DFT results

* Au2Ni2In2BiSb in #6: r2SCAN atomic volume 21 Å³/atom
* WSe2 in #187, external pressure of 2 GPa: r2SCAN+D3(BJ) electron band mass 0.53 m₀
* Ni3Bi in #139: PBEsol+DMFT long-time d-shell moment in the paramagnet (maximum over sites) 0.108 Bohr magnetons, largest equal-time local magnetic moment of any d shell 0.962 Bohr magnetons, effective mass enhancement 1.533
* tetragonal BaTiO3 in #99: PBEsol atomic volume 13 Å³/atom [measured: volume = 12.85 Å³/atom (diffraction)]
* CClN in Pmmn, at 3 GPa: r2SCAN+D3(BJ) (remark: without LO-TO splitting) highest phonon wavenumber at q = 0 (without LO–TO splitting) 2278 cm⁻¹ [measured: CClN (Pmmn) at ambient pressure: highest zone-centre phonon = 2210 cm⁻¹ (polycrystal, 78 K, Raman)]
* Ti6CuTe2 in #189: r2SCAN mass density 6.351 g/cm3, mean distance to the closest neighbouring atom 2.659 Å, unit-cell parameter a 7.110 Å, lattice parameter c 3.619 Å, d_avg (Ti site to first-shell neighbours) 2.940 Å
* Mo4Ru6CoNi in #8: PBEsol atomic volume 14 Å³/atom
* Hf2RePt in #123: PBEsol lowest zone-centre optic mode frequency (negative when imaginary) 99.91 cm⁻¹
* PS3F in Pc, +3.6% biaxial strain in the (100) plane, other dimensions held: r2SCAN+D3(BJ) electron band mass 1.54 m₀
* Fe5Co4Pt in #123, uniaxial strain ∥ [001]: +3.6%, transverse dimensions constant: PBEsol N(E) within ~0.2 eV of E_F 0.764 states/eV per atom, DOS spin polarization near E_F -56.47 %, maximum local spin moment 2.843 Bohr magnetons, elastic strain energy 11.86 meV per atom, longitudinal stress in uniaxial tension (+) or compression (−) 9.274 GPa
* Mg2HfPb in #123: r2SCAN unit-cell parameter a 4.392 Å, lattice parameter c 4.498 Å, mass density 8.312 g/cm3, mean distance to the closest neighbouring atom 3.106 Å, shortest Mg–X distance (X in the first shell) 3.106 Å, longest Mg–neighbour distance in the first coordination sphere 3.143 Å
* ZrTa2SiC4 in #156: PBEsol E_f 0.0 eV/atom